yttrium aluminum zirconium oxide (YAlZrO5) (Amm2, #38), external pressure of 6 GPa
functional: MS2
computed Eg (direct): 3.954 eV

In6P5As (C222, #21)
functional: SCAN
computed Eg (direct): 0.728 eV

Al2Cs2Br3Cl3 (Fmm2, #42)
functional: HSE06@PBE
computed Eg (direct): 2.642 eV

AgNbO3 (R-3)
functional: r²SCAN
computed Eg (direct): 2.709 eV
observed: AgNbO3 (Pbcm): band gap 2.8 eV (polycrystal, UV-vis absorption)

sodium bismuth telluride (NaBiTe2) (I4_1/amd, #141)
functional: GGA-PBEsol
computed Eg (direct): 0.435 eV

magnesium sulfide (MgS) (P6_3mc, #186), under biaxial strain of -2.25% in the (11-20) plane
functional: HSE06
computed Eg (direct): 4.537 eV

w-BN, uniaxial [0001] strain of +3%
functional: GGA-PBEsol
computed Eg (direct): 7.378 eV
observed: BN (hexagonal (layered), P63/mmc): smallest direct gap 6.42 eV (film, 300 K, photocurrent excitation spectroscopy)

K3Cu3As2 (R-3m), -1.5% biaxial strain in the (0001) plane
functional: GGA-PBE
computed Eg (direct): 1.265 eV

BiSbSe2Te (R3m, #160), under biaxial strain of -0.75% in the (0001) plane
functional: LDA
computed Eg (direct): 0.215 eV
observed: unstrained BiSbSe2Te (tetradymite solid solution, R-3m): band gap 0.3 eV (77 K, scanning tunneling spectroscopy)

barium scandium silicide (BaSc2Si2) (P4mm, #99)
functional: GGA-PBEsol
computed Eg (direct): 0.686 eV

Ga2InP2Sb (Imm2, #44)
functional: revPBE+D3(BJ)
remark: doubtful: the gap is so narrow that the bands may be crossed or inverted
computed Eg (direct): 0.141 eV

NbTa3Se16I2 (F222, #22), uniaxial [001] strain of +2%
functional: PBE0@PBE
remark: doubtful: the step to a band edge, which was taken from another method's bands, may not hold here
computed Eg (direct): 0.959 eV